DFT results

Task: estimate the r²SCAN result for Sn4Pd3 (R-3m).
Answer: V/N 21.2 Å³/atom

Task: estimate the HSE06 result for Ca2SnSe4 (Pbam).
Answer: V/N 26.2 Å³/atom

Q: What does PBEsol give for CsRbHg2 (P-1)?
A: The V/N is 43.5 Å³/atom.

Q: What does PBEsol give for NbV7B8 (C2)?
A: The V/N is 9.2 Å³/atom.

Q: What does PET-OMAD-S (machine-learned potential) give for NbTi (P4/nmm)?
A: The V/N is 17.0 Å³/atom.

Q: What does PBEsol give for CGe3 (Pmmn)?
A: The V/N is 16.9 Å³/atom.

Task: estimate the PBEsol result for Cd2AgCe (Fm-3m).
Answer: V/N 22.1 Å³/atom

Q: What does HSE06 give for BiMgBaH (P3m1)?
A: The V/N is 26.7 Å³/atom.

Task: estimate the MACE-MPA-0 (machine-learned potential) result for Ga2Sc4Ge3O15 (Cc).
Answer: V/N 12.5 Å³/atom

Task: estimate the SevenNet-0 (machine-learned potential) result for Ti2Hf2N3 (C2/m).
Answer: V/N 12.2 Å³/atom

Q: What does MACE-MPA-0+D3(BJ) (machine-learned potential) give for SnHg2GeAs3P (P1)?
A: The V/N is 25.7 Å³/atom.

Task: estimate the HSE06 result for Au3AgRb2Cs2S2Se2 (P1) (remark: doubtful: the cells may differ in a second way, such as a distortion that only some of them made, so their differences needn't come from the stated change).
Answer: V/N 39.1 Å³/atom

Q: What does HSE06 give for Cd2SrCa (R3m)?
A: The V/N is 36.6 Å³/atom.

Q: What does PET-OMAD-S (machine-learned potential) give for zinc-blende ZnS?
A: The V/N is 19.2 Å³/atom.
As measured, it has a volume of 20.51 Å³/atom (diffraction).

Q: What does r²SCAN give for Sr2PbC3O9 (C2)?
A: The V/N is 14.2 Å³/atom.

Task: estimate the PET-OMat-S (machine-learned potential) result for AuCu3V2 (Pm).
Answer: V/N 13.4 Å³/atom